Calculations on β-cuprous tetrachloroaluminate with r2SCAN+rVV10 yield a calculated band gap of 3.1 eV. When CuAlCl4 (P-42c) is measured, the optical gap is 4.3 eV (powder, diffuse reflectance edge). Calculations on Li3SnSb3Te7 [R3] with r2SCAN, averaged at 300 K yield a mean hole mass of 0.27 mₑ. With r2SCAN, for the best-conducting or the mean polarisation, we obtain for CsRbAu [Pnma] an energy of the lowest plasmon for the best-conducting or the mean polarisation of 2.16 eV. With r2SCAN+rVV10, we obtain for Cs2AgGaF6 [C2/m] a highest vibration at Γ, without the longitudinal shift of 557 cm⁻¹, a frequency of the strongest Raman line of 557 cm⁻¹, a scattering efficiency of the strongest Raman line above 50 cm⁻¹ of 18.0 10⁻⁹ per cm and steradian, a scattering efficiency of all the Raman lines above 50 cm⁻¹, longitudinal ones aside of 42.8 10⁻⁹ per cm and steradian and a share of the strongest Raman line in the spectrum's area of 42 %.